According to LAK, MoReS4 [#187] has an electronic DOS in a window of about ±0.2 eV centered on the Fermi energy of 0.547 states/eV per atom.

According to DFT-PBEsol, Mn3Ru3In2C2 [#99] (applied [001]–[110] shear of +2.4%) has an electronic DOS in a window of about ±0.2 eV centered on the Fermi energy of 0.650 states/eV per atom, a spin polarisation of the electronic states near the Fermi level of -20.76 %, a largest single-site spin moment (m_max) of 2.539 μ_B, a strain energy Es of 2.113 meV per atom and a shear stress τ of 2.232 GPa.

At the RPBE level, Li2AlGa2As [#156] shows an electronic DOS in a window of about ±0.2 eV centered on the Fermi energy of 0.196 states/eV per atom.

According to revPBE, L12-ordered PtFe3 has an electronic DOS in a window of about ±0.2 eV centered on the Fermi energy of 1.109 states/eV per atom, a mean carrier speed at the Fermi energy of 3.074 10⁵ m/s, a spin polarisation of the electronic states near the Fermi level of -70.16 % and a largest single-site spin moment (m_max) of 2.841 μ_B. Experiment gives PtFe3 (Pm-3m) an ordered moment of 2.7 μB (for Fe).